Computed values

1. Cd₂MnNiO₄ (P3m1, trigonal), m/n superlattice, m = 2, n = 2: HSE06 (remark: not the ground state) computed energy gap 0.00 eV
2. MoWS₃Se (P3m1, trigonal), m/n superlattice, m = 1, n = 1: PBE computed energy gap 0.77 eV
3. TaSSe (P-6m2): optB88-vdW computed energy gap 0.00 eV; vs experiment: TaSSe (phase not stated): band gap = 0 eV (a metal, no gap)
4. MoSeTe, 2D sheet, 2L, θ = 180°, Te atop Se: PBE+D3(BJ) computed energy gap 0.76 eV
5. BaSrPt₂Al₂ (Pmm2, orthorhombic), m/n superlattice, m = 1, n = 1: r²SCAN computed energy gap 0.00 eV
6. WMoSe₂S₂ (P3m1, trigonal), m/n superlattice, m = 2, n = 2: HSE06@PBE computed energy gap 1.09 eV; vs experiment: WMoSe2S2 (alloy, P63/mmc): optical gap = 1.74 eV (nanostructure, UV-Vis absorbance)
7. Sn₄SSe₃ (Pm, monoclinic): HSE06@PBE computed energy gap 1.05 eV; vs experiment: Sn4SSe3 (alloy, Pnma): band gap = 0.99 eV (77 K)
8. Fe₂NiB₃ (Cmcm, orthorhombic): PBEsol computed energy gap 0.00 eV